formula; space group; system; lab value; theory; remark; highest Γ-point phonon frequency [1/cm]
Hg2OS; Cm, monoclinic; -; -; r²SCAN; without LO-TO splitting; 446
8H-SiC; P63mc; +1.5% uniaxial strain along [1-100]; unstrained SiC (3-layer polytype, F-43m): highest zone-centre phonon 795 cm⁻¹ (Raman); GGA-PBEsol; without LO-TO splitting; 937
CdZnTe2; R3m; +4.5% shear strain between [1-100] and [0001]; -; GGA-PBEsol; without LO-TO splitting; 177
ZrRuCuZn; Pmmm; -; -; GGA-PBEsol; without LO-TO splitting; 236